At the DFT (LDA) level, AsAuBa₂ (space group Fm3̄m) shows an average volume per atom of 29 Å3/atom.

At the DFT-PBEsol level, Ga₃Hf₂Zr (space group Cmmm) (+2.25% biaxial strain in the (001) plane) (remark: without LO-TO splitting) shows a top zone-centre optical mode of 215 cm-1.

According to HSE06+D3(BJ), 2H-TaS2 (space group P63/mmc) (-3% biaxial strain in the (0001) plane) has a lowest zone-center optical phonon frequency (negative if imaginary) of 36.59 cm-1.

According to DFT-HSE06, Al₃GaInSb₅ (space group R3m) has a calculated direct gap Eg,dir of 0.796 eV.

At the DFT (LDA) level, IrSrTa (space group P4/nmm) shows a formation enthalpy of -0.3 eV atom⁻¹.

According to N12, AlAs₄BIn₂ (space group Amm2) (+2.25% biaxial strain in the (001) plane) has a lowest zone-center optical phonon frequency (negative if imaginary) of 48.99 cm-1.

According to vdW-DF3-opt1, BaNi₂P₂ (space group I4/mmm) (+1.2% biaxial strain in the (001) plane) has an average volume per atom of 18 Å3/atom.

According to DFT-PBEsol, AlNTi₂ (space group R3m) has a formation enthalpy of -1.3 eV atom⁻¹.

At the DFT-HSE06 level, As₃B₂In (space group I4̄m2) shows a calculated band gap of 0.7 eV.

According to DFT-PBEsol, Ga₃PtTa₂ (space group R3̄m) (on the lattice of Ta2PtCu3) has a density of states N(E) averaged over approximately EF ± 0.2 eV of 0.340 states/eV per atom.

According to PET-OMat-S (machine-learned potential), AsCoPd (space group F4̄3m) has a lowest zone-center optical phonon frequency (negative if imaginary) of 183.8 cm-1.

At the DFT-PBEsol level, AgCd₂GaSe₄ (space group I4̄2m) shows a K0 of 56 GPa.

According to DFT-HSE06, Y2CuIn (space group Fm-3m) (remark: doubtful: it includes the strain energy of another functional's geometry) has a formation enthalpy of -0.4 eV atom⁻¹.

According to DFT-HSE06, Cu6MgAl (space group P-6m2) has a calculated band gap of 0.0 eV.

At the r2SCAN+rVV10 level, S₂V (space group R3̄m) shows a density of states N(E) averaged over approximately EF ± 0.2 eV of 0.328 states/eV per atom, a ⟨vF⟩ of 1.635 10⁵ m/s, an electron spin polarization in an energy window around EF of 56.42 % and a maximum local spin moment of 1.078 Bohr magnetons.

At the rev-vdW-DF2 level, Ba₂O₆PbSn (space group Fm3̄m) shows a formation enthalpy of -2.2 eV atom⁻¹.

According to DFT-r2SCAN, Al₂WZn (space group I4̄m2) (+1% biaxial strain in the (001) plane) has an average volume per atom of 15 Å3/atom.

According to GFN1-xTB (tight binding), β-Sn (space group I41/amd) (+0.5% uniaxial strain along [001]) has an average volume per atom of 22 Å3/atom. As measured, unstrained Sn (I41/amd) has a volume of 27.06 Å³/atom (298 K, diffraction).

According to DFT-r2SCAN, Ag₄Al₃ (space group Immm) (-2% biaxial strain in the (001) plane) (remark: without LO-TO splitting) has a top zone-centre optical mode of 295 cm-1.

At the DFT-r2SCAN level, Cd₃MgS₃Se (space group P3m1) (at 4 GPa) shows a lowest zone-center optical phonon frequency (negative if imaginary) of 27.86 cm-1.

According to PBEsol+DMFT, NbCo3 (space group Fmmm) has a calculated band gap of 0.0 eV.

At the SCAN level, Sc2AlN3 (space group P-3m1) (-1% biaxial strain in the (0001) plane) shows an average volume per atom of 10 Å3/atom.

At the GW (G₀W₀@r2SCAN) level, LiYS2 (space group P4/mmm) shows a calculated direct gap Eg,dir of 1.875 eV.

According to DFT-PBEsol, CdS₃TeZn₃ (space group P3m1) (-0.75% uniaxial strain along [1-100]) (remark: doubtful: the gap is so narrow that the bands may be crossed or inverted) has a calculated direct gap Eg,dir of 0.113 eV.